Task: estimate the DFT (PBE) result for tetragonal Mn2AuZn in P4/mmm (remark: not the ground state).
Answer: magnetic moment per atom 1.9 μ_B/atom

Task: estimate the DFT (LDA) result for monoclinic In2Ga3Al3N8 in Pm (Pm chemical order, 53% hetero-pairs) (remark: doubtful: it includes the strain energy of another functional's geometry).
Answer: formation energy per atom -0.9 eV/atom

Q: What does DFT (PBEsol) give for monoclinic PdNi3Si4 in Pm (-1% strain applied along the [001] axis)?
A: The longest Si bond length in the first coordination shell is 2.763 Å and the average strain perpendicular to the loading direction is 0.331 %.

Q: What does DFT (PBEsol) give for monoclinic Ga2AlBN4 in Pm (-1% (001) biaxial strain)?
A: The longest N bond length in the first coordination shell is 1.928 Å and the relative change in the (001) interplanar spacing is 0.505 %.

Q: What does DFT (r2SCAN) give for antifluorite magnesium stannide?
A: The length of lattice vector a is 6.751 Å, the density is 3.613 g/cm^3, the average nearest-neighbour interatomic distance is 2.923 Å, the minimum first-shell distance around Mg is 2.923 Å and the longest Mg bond length in the first coordination shell is 2.923 Å.
As measured, it has a = 6.777 Å (fluorite type (C1)) and a density of 3.6 g/cm³ (300 K).

Task: estimate the MACE-MPA-0 (machine-learned potential) result for Ruddlesden-Popper Ba2RuO4 (+1% strain applied along the [100] axis).
Answer: energy relative to the unstrained structure 0.444 meV per atom and σ_uniaxial (tensile > 0) 0.891 GPa

Q: What does MACE-MPA-0 (machine-learned potential) give for Co3NiGe2 in Pm?
A: The volume is 12 A^3/atom.

Q: What does AM05 give for monoclinic CdZn5O6 in Cm (+2.4% (100) biaxial strain, out-of-plane dimension fixed)?
A: The electron band mass is 0.12 m0.

Q: What does DFT (LDA) give for cubic La2TiMnS6 in Fm-3m?
A: The computed E_gap is 0.0 eV.

Task: estimate the DFT (LDA) result for orthorhombic silver zinc tin sulfide in Pmn21.
Answer: volume 22 A^3/atom

Q: What does DFT (PBE) give for orthorhombic Ag3AuCu2Sn2 in Amm2 (-0.75% (001) biaxial strain)?
A: The volume is 18 A^3/atom.

Q: What does DFT (PBEsol) give for orthorhombic MnFePtNi5 in Immm (+2% strain applied along the [001] axis)?
A: The longest Ni bond length in the first coordination shell is 2.545 Å and the average strain perpendicular to the loading direction is -0.677 %.

Task: estimate the MACE-MPA-0 (machine-learned potential) result for trigonal In2AlNP2 in P3m1.
Answer: volume 21 A^3/atom

Q: What does DFT (PBE) give for ZrTiO4 in C2/m (-0.5% biaxial strain in the (001) plane)?
A: The volume is 13 A^3/atom.

Task: estimate the DFT (PBE) result for tetragonal RuNiSi4 in P4/mmm (-1.5% (110) biaxial strain).
Answer: DOS within ~0.2 eV of EF 0.372 states/eV per atom, energy relative to the unstrained structure 3.077 meV per atom and average in-plane stress (σxx + σyy)/2 (tensile > 0) -2.027 GPa

Q: What does DFT (PBE) give for tetragonal AlScGaN3 in I4mm (remark: doubtful: it includes the strain energy of another functional's geometry)?
A: The formation energy per atom is -0.9 eV/atom.

Task: estimate the DFT (r2SCAN) result for hexagonal molybdenum phosphide in P-6m2.
Answer: volume 14 A^3/atom
In experiments on it, the volume is 14.35 Å³/atom (diffraction).

Q: What does PBE+D3(BJ)+SOC give for NaCuHgTe2 in P-4m2 (remark: doubtful: the gap is so narrow that the bands may be crossed or inverted)?
A: The computed smallest direct gap is 0.024 eV.

Q: What does CHGNet 0.3.0 (machine-learned potential) give for orthorhombic LiGePO5 in Pnma?
A: The lowest optical phonon frequency at Γ (imaginary shown as negative) is 59.79 cm-1.

Task: estimate the DFT (PBEsol) result for a sheet of BiInS3.
Answer: average nearest-neighbour interatomic distance 2.656 Å, height difference Δz between the highest and lowest atoms 6.267 Å, length of lattice vector a 3.889 Å and avg. 1NN shell distance (S site) 2.747 Å

Task: estimate the DFT (PBEsol) result for monoclinic CoPdNi2 in C2/m (+2% strain applied along the [100] axis).
Answer: volume 12 A^3/atom

Q: What does DFT (LDA) give for orthorhombic HfTi3Si4 in Pmmm (at 2.5 GPa)?
A: The volume is 14 A^3/atom.

Q: What does DFT (r2SCAN) give for tetragonal Li2MgZrO4 in I-4m2 (+0.8% strain applied along the [001] axis)?
A: The length of lattice vector a is 4.203 Å, the lattice constant c is 9.026 Å, the density is 4.028 g/cm^3, the average nearest-neighbour interatomic distance is 2.095 Å, the minimum first-shell distance around Li is 2.106 Å and the longest Li bond length in the first coordination shell is 2.388 Å.

Q: What does DFT (PBEsol) give for monoclinic Ni4Si3Ge in Pm (-3.6% (010) biaxial strain)?
A: The volume is 12 A^3/atom.